First-principles data

Q: What does GGA-PBE give for orthorhombic PbGe7 [#25]?
A: The atomic volume is 26 Å^3/atom.

Task: estimate the GFN1-xTB (tight binding) result for rhombohedral V2Ti3N5 [#166].
Answer: atomic volume 8 Å^3/atom

Task: estimate the GGA-PBEsol result for rhombohedral TaTiC2 [#166] (-0.8% strain applied along the [1-100] axis).
Answer: atomic volume 10 Å^3/atom

Task: estimate the SevenNet-0 (machine-learned potential) result for tetragonal K4HBr3 [#123].
Answer: atomic volume 35 Å^3/atom

Task: estimate the GGA-PBE result for rhombohedral V2CO [#166].
Answer: atomic volume 9 Å^3/atom

Task: estimate the rev-vdW-DF2 result for InScSbI [P-6m2].
Answer: atomic volume 31 Å^3/atom

Q: What does PET-OMat-S (machine-learned potential) give for orthorhombic VTaO4 [#65]?
A: The atomic volume is 12 Å^3/atom.

In the lab, unstrained GeTe (Fm-3m) shows a volume of 26.81 Å³/atom (diffraction).
Q: What does PET-OMat-S (machine-learned potential) give for α-GeTe [R3m] (+1% biaxial strain in the (0001) plane)?
A: The atomic volume is 29 Å^3/atom.

Task: estimate the GGA-PBE result for triclinic GeSiN2O [#1] (ordered, space group P1, 52% unlike pairs).
Answer: atomic volume 13 Å^3/atom

Task: estimate the rigid-ion Morse (force field) result for cubic TiSnBa2O6 [#225] ((001) biaxial strain, ε = +1%).
Answer: atomic volume 14 Å^3/atom

Q: What does r²SCAN give for monoclinic VTa3O10 [#6] (-2% strain applied along the [100] axis)?
A: The atomic volume is 13 Å^3/atom.

Q: What does GGA-PBEsol give for CdHg2S3 [Cm]?
A: The atomic volume is 25 Å^3/atom.